DFT results

Calculations on LiNCO (Cmcm) with HSE06+D3(BJ) yield a heat of formation of -0.24 eV atom⁻¹.

Calculations on HgGa2Se4 (P-42m, no. 111) with DFT (PBEsol) (remark: without LO-TO splitting) yield a highest Γ-point phonon frequency of 260 1/cm.

Calculations on MgZnHg2O4 (P-1, no. 2) with DD-r²SCANH yield a theoretical energy gap of 3.24 eV.

Calculations on Cd2Zn3S2Te3 (R3m, no. 160) ((0001) plane strained biaxially by +0.8%) with r2SCAN meta-GGA yield an E_strain of 1.055 meV per atom and an average in-plane stress (σxx + σyy)/2 (tensile > 0) of 0.761 GPa.

Calculations on TaRuSb (F-43m, no. 216) (uniaxial strain ε = +3.6% along [001]) with DFT-LDA yield a volume per atom of 18.9 Å³ per atom.

With PET-OMat-S (machine-learned potential), we obtain for CsNa2BiBr6 (R3, no. 146) ((0001) plane strained biaxially by -1.2%) an E_strain of 0.747 meV per atom and an average in-plane stress (σxx + σyy)/2 (tensile > 0) of -0.273 GPa.

With MN12-SX, we obtain for MgZn2Se3 (P31m, no. 157) (using the MgZn2S3 cell parameters) a theoretical smallest valence-to-conduction band gap at the same k-point of 3.331 eV.

Calculations on Mo3Ni (Pm-3n, no. 223) with DFT-LDA yield a heat of formation of 0.02 eV atom⁻¹.

With DFT (PBEsol), we obtain for CaTiF6 (Fm-3m, no. 225) a wavenumber of the lowest-lying optical phonon at the Brillouin zone centre (negative if imaginary) of 21.27 1/cm, a mean electronic dielectric constant ε∞ of 2.154, a n_avg (long-wavelength limit, mean over directions) of 1.468 and a ne − no of 0.000.

Calculations on HfTi2Zn (P4/mmm) with GAM (remark: without LO-TO splitting) yield a highest Γ-point phonon frequency of 251 1/cm.

With r²SCAN+D3(BJ), we obtain for Zr3Ti3Te4 (Amm2, no. 38) (uniaxial strain ε = +2% along [100]) a volume per atom of 23.9 Å³ per atom.

With r2SCAN meta-GGA, we obtain for Ta5Nb3AlGaGe2 (P1) a calculated density of 11.67 g/cm³, an avg. NN distance rNN of 2.645 Å, a unit-cell parameter a of 5.150 Å, a cell parameter along the b axis of 6.274 Å, a c of 6.276 Å and an average distance from Ta to its 15 nearest neighbors of 3.070 Å.

With r2SCAN meta-GGA, we obtain for MoGeO2 (C2/m, no. 12) ((010)-plane biaxial strain: -3%, cell clamped out of plane) an avg. NN distance rNN of 2.029 Å, a minimum distance from Mo to its nearest neighbors of 2.083 Å and a distance from Mo to its farthest first-shell neighbor of 2.087 Å.

Calculations on Y6Al2C (Fm-3m, no. 225) (using the Y6Al2O cell parameters) with r2SCAN meta-GGA (remark: doubtful: the average over energy may be far from the value at the Fermi level itself, and can even change the other way) yield a DOS within ~0.2 eV of EF of 0.635 states/eV per atom.

With r2SCAN meta-GGA, we obtain for ZnCd3In2P2N8 (P1) an electron effective mass m* of 0.21 m_0.

With HSE06 hybrid DFT, we obtain for Ta2O5 (Cmmm, no. 65) a volume per atom of 13.7 Å³ per atom. Measurements on Ta2O5 (Pmmm) find a volume of 12.73 Å³/atom (diffraction).

Calculations on Pt2AgGa2 (P-3m1, no. 164) with SCAN yield a DOS within ~0.2 eV of EF of 0.329 states/eV per atom.

Calculations on Rb2TlInO4 (P2/m, no. 10) with r2SCAN meta-GGA (remark: without LO-TO splitting) yield a highest Γ-point phonon frequency of 465 1/cm.

With HSEsol, we obtain for LiCa2NTe (P4/mmm) a theoretical energy gap of 1.30 eV.

With DFT (PBEsol), we obtain for rhombohedral Ba2BiSbO6 a static dielectric constant of 32.0.

With SevenNet-0 (machine-learned potential), we obtain for Fe6ZnGe (P4/mmm, no. 123) ((001) plane strained biaxially by -1.6%) a wavenumber of the lowest-lying optical phonon at the Brillouin zone centre (negative if imaginary) of 75.97 1/cm.

Calculations on Ca2Cu4SeS3 (Cm, no. 8) with PET-MAD-S 1.6 (machine-learned potential) yield an arithmetic mean of the Voigt and Reuss shear moduli of 32.45 GPa, an aggregate Young's modulus Y (VRH) of 85.04 GPa, an ω_max(Γ) of the simulation cell of 301.1 1/cm, a CaCu2S2–CaCu2Se2 mixing energy (P-3m1 endmembers as reference) of 5.840 meV per atom, a νH of 0.310 and a polycrystalline longitudinal sound velocity of 4.977 km/s.

With r2SCAN meta-GGA, we obtain for Al4P3As (P-4m2, no. 115) a heat of formation of -0.71 eV atom⁻¹.

With DFT (PBEsol), we obtain for Cs5H3F2 (C2/m, no. 12) ((001) plane strained biaxially by -2.4%) (remark: without LO-TO splitting) a highest Γ-point phonon frequency of 696 1/cm.